{"formula": "LiZnP", "sg": "F-43m", "xc": "GGA-PBE", "lattice constant a [Å]": 5.753, "measured": "a = 5.765 Å"}
{"formula": "C11b Hf₂Cu", "xc": "r²SCAN", "cell volume per atom [Å³ per atom]": 18.4, "measured": "volume = 18.64 Å³/atom (diffraction)"}
{"formula": "Pb4Ga4GeS12", "sg": "P-421c", "xc": "vdW-DF3-opt2", "enthalpy of formation [eV/atom]": -0.64}
{"formula": "Cr₅B₃", "sg": "No. 140", "xc": "DFT-LDA", "μ_spin(Cr) [μB]": 0.00}
{"formula": "dolomite CaMg(CO₃)₂", "xc": "r2SCAN0", "remark": "of the electrons alone, at long wavelengths", "refractive index n": 1.59, "Δn": 0.154, "measured": "refractive index = 1.622 (dolomite, single crystal, at 589 nm, mean of principal indices), size of the birefringence = 0.179 (dolomite, single crystal, at 589 nm, maximum birefringence)"}
{"formula": "alpha-GeSe", "sg": "No. 62", "xc": "revPBE", "remark": "it relaxed far from the starting structure", "enthalpy of formation [eV/atom]": -0.20, "measured": "formation enthalpy = -50.3 kJ/mol (298.15 K, fluorine combustion calorimetry)"}
{"formula": "CsOs2O6", "sg": "Fd-3m", "xc": "rVV10", "lattice constant a [Å]": 10.281, "measured": "a = 10.149 Å (β-pyrochlore)"}
{"formula": "strontianite (SrCO₃)", "sg": "No. 62", "xc": "HSEsol", "cell volume per atom [Å³ per atom]": 12.6, "measured": "volume = 12.76 Å³/atom (diffraction)"}
{"formula": "Pb4(BO3)2(SO4)", "sg": "P21/c", "xc": "r2SCANh", "cell volume per atom [Å³ per atom]": 14.7, "measured": "volume = 14.55 Å³/atom (294 K, diffraction)"}
{"formula": "LBO (LiB₃O₅)", "sg": "No. 33", "xc": "PBE0", "lattice constant a [Å]": 8.412, "b [Å]": 7.337, "c lattice constant [Å]": 5.204, "measured": "a = 8.46, b = 7.381, c = 5.17 Å (248 K, diffraction, on the paper's own axes)"}
{"formula": "TbVO4", "sg": "I41/amd", "xc": "PBE0", "remark": "4f levels left out", "calculated direct band gap [eV]": 5.36}
{"formula": "rock-salt VN", "sg": "No. 225", "xc": "optB86b-vdW", "lattice constant a [Å]": 4.097, "measured": "a = 4.14 Å (cF8)"}